formula	space group	system	theory	result	expt.
KMgSb	P4/nmm	-	hybrid DFT (HSE06)	volume 32.0 Å³ per atom	volume = 31.65 Å³/atom (diffraction)
cobalt trifluoride	C2/c	-	DFT (r2SCAN)	net moment 0.00 μB per atom	-
Cs2PbVI6	P2_1/c	-	DFT-PBE	volume 44.2 Å³ per atom	-
SnP7	P-3	-	DFT (r2SCAN)	net moment 0.00 μB per atom	-
Ba3ZrSb2As3	P6_3/mcm	-	DFT (r2SCAN)	density 5.54 g/cm³; energy above competing phases 142 meV/atom; cohesive energy 3.89 eV/atom; states at Fermi level 0.98 per eV per atom	-
Cu2As	P4/nmm	-	DFT (r2SCAN)	density 8.00 g/cm³; energy above competing phases 14 meV/atom; cohesive energy 3.54 eV/atom; states at Fermi level 0.323 per eV per atom	-
potassium pyrosulfate	Imm2	-	DFT (r2SCAN)	volume 16.3 Å³ per atom	K2S2O7 (C2/c): volume = 14.95 Å³/atom (diffraction)
monoclinic vanadium(III) oxide	-	-	DFT (r2SCAN)	energy of formation -2.67 eV per atom	V2O3 (hexagonal, R-3c): formation enthalpy = -1218.8 kJ/mol (298 K)
C54 RuAl2	-	-	DFT-PBE	calculated least direct gap 1.17 eV	-
Cs2AgMnCl5	Pmn2_1	-	DFT (r2SCAN)	net moment 0.00 μB per atom	-
Ir3Si	I4/mcm	compare: mixture	PBEsol against the same mixture	energy in PBEsol above the mixture of its competing phases -2 meV per atom	-
arsenic(III) oxide	Fdd2	-	hybrid DFT (HSE06)	calculated least direct gap 5.25 eV	As2O3 (monoclinic, P21/c): band gap = 4.0 eV
LaCu3Ni4O12	Im-3	transition: Curie	r2SCAN linear response, Monte Carlo	Curie temperature by linear response 424 K	-
Si(SeO3)2	P2_1/c	-	DFT-PBE	energy of formation -1.34 eV per atom	-
Be2(BO3)(HF2)	R32	-	DFT (r2SCAN)	energy of formation -2.67 eV per atom	-
RbNbMoO4	Pm	non-spin-polarized	r2SCAN+rVV10	bulk modulus 116 GPa	-
Ag2RuNbO6	R3	-	DFT (r2SCAN)	largest atomic moment 1.43 μB; magnetisation 0.00 T; lead of parallel spins over the best other order -34.7 meV per magnetic atom	-
cesium tetraiodoaluminate	P6_3mc	-	hybrid DFT (HSE06)	calculated least direct gap 4.32 eV	-
TmMgAg2Al2	C2221	-	DFT (r2SCAN)	energy of formation -0.28 eV per atom	-
Y2ZnPbBi	R-3m	-	DFT (r2SCAN)	calculated band gap 0.00 eV	-
Rb2GaAlH4	Pmma	-	DFT (r2SCAN)	energy of formation -0.28 eV per atom	-
K2ZnTe2	I4/mmm	-	DFT (r2SCAN)	volume 44.3 Å³ per atom	-
CsRb2Ag3P2	R-3m	-	HSEsol	energy of formation -0.36 eV per atom	-
LiYAu2As2	P-3m1	non-spin-polarized	DFT (r2SCAN)	shear modulus 19 GPa; Young's modulus 50 GPa	-